{"formula": "RuTiW2O8", "sg": "Cm, #8", "xc": "r²SCAN", "volume [Å³ per atom]": 11.4}
{"formula": "2H-WSe2", "case": "+3% biaxial strain in the (0001) plane", "xc": "PBE+D3(BJ)", "remark": "doubtful", "low-frequency dielectric constant": 13.6, "experiment": "unstrained WSe2 (P63/mmc): static permittivity = 16 (in the basal plane)"}
{"formula": "PbTiCa2O6", "sg": "P4/mmm, #123", "xc": "PBEsol", "E_f [eV per atom]": -2.33}
{"formula": "Cr2NiO4", "sg": "Imma, #74", "xc": "PBE", "volume [Å³ per atom]": 10.3, "experiment": "Cr2NiO4 (I41/amd): volume = 10.22 Å³/atom (200 K, diffraction)"}
{"formula": "ilmenite TiMgO3", "xc": "PBEsol", "frequency of the lowest Γ-point optical mode (negative values denote imaginary frequencies) [cm-1]": 223.5, "average electronic part of the relative permittivity": 4.744, "zero-frequency electronic refractive index (directional average)": 2.178, "signed birefringence (nε − nω)": -0.301, "experiment": "refractive index = 2.19 (geikielite (hexagonal), mean index)"}
{"formula": "AgBiSeCl2", "sg": "Cmcm", "xc": "PBEsol+D3(BJ)", "calculated bandgap energy [eV]": 0.97}
{"formula": "NiMn4Dy2Si4", "sg": "C2/m, #12", "xc": "PBE", "E_f [eV per atom]": -0.28}
{"formula": "SnZrPb2O6", "sg": "P4mm, #99", "xc": "rSCAN", "direction-averaged hole mass mh (harmonic mean) [m0]": 0.708}